r²SCAN gives orthorhombic Ga3 Pt5(041) surface [#55] an electron work function of 5.1 eV.

r²SCAN predicts that K3ZnH5 [I4/mcm] has a cell volume per atom of 17 Å³ per atom. Experimentally, K3ZnH5 (I4/mcm) has a volume of 17.83 Å³/atom (diffraction).

r²SCAN0 gives monoclinic Lu5 Mg1 O18 Sc5 Si1 [#8] a volumetric mass density of 6.49 g/cm^3 and a signed distance to the hull of all other phases (positive above) of 125 meV atom⁻¹.

r²SCAN predicts that tetragonal Si1 Th1 Ti1 [#139] has a B0 of 95 GPa.